TiPtPb in F-43m
functional: SCAN+rVV10
volume per atom: 20 A^3/atom

trigonal AgLi3Se8Y4 in P-3m1
functional: PBEsol
volume per atom: 23 A^3/atom

monoclinic CoIrMo in P21/m
functional: PBEsol
volume per atom: 13 A^3/atom

rhombohedral CMo2Zn in R-3m
functional: PET-OMAD-S (machine-learned potential)
volume per atom: 13 A^3/atom

rhombohedral Co2Ni2PtSi10 in R3m
functional: r2SCAN
volume per atom: 13 A^3/atom

trigonal CuGa3Sc2 in P3m1
functional: PBEsol
volume per atom: 17 A^3/atom

tetragonal MnS4SiTl2 in I-42m
functional: r2SCAN+rVV10
volume per atom: 23 A^3/atom

tetragonal Nb7Sn in I4/mmm, under biaxial strain of +2.4% in the (110) plane
functional: PBEsol
volume per atom: 18 A^3/atom

Rb3SbBr6 in Fm-3m, at 1.5 GPa
functional: PBEsol
volume per atom: 39 A^3/atom

tetragonal Cu5Pt3 in P4mm
functional: EAM (force field)
volume per atom: 13 A^3/atom

orthorhombic Ba3Sn5 in Cmcm
functional: PBEsol+D3
volume per atom: 33 A^3/atom
experimental value: volume 34.51 Å³/atom (diffraction)

rhombohedral Hg3S3Te4Zn4 in R3m
functional: PET-OMat-S (machine-learned potential)
volume per atom: 28 A^3/atom

Rb3CoH6 in Fm-3m
functional: HSE06
volume per atom: 16 A^3/atom

monoclinic C4H6O4 in P21/c
functional: r2SCAN+rVV10
volume per atom: 9 A^3/atom
experimental value: volume 8.63 Å³/atom (140 K, diffraction)

monoclinic AuCuPd4Sn4 in Pm
functional: MACE-MPA-0 (machine-learned potential)
volume per atom: 19 A^3/atom

tetragonal IrY3Zn2 in P4/mmm
functional: MACE-MPA-0 (machine-learned potential)
volume per atom: 22 A^3/atom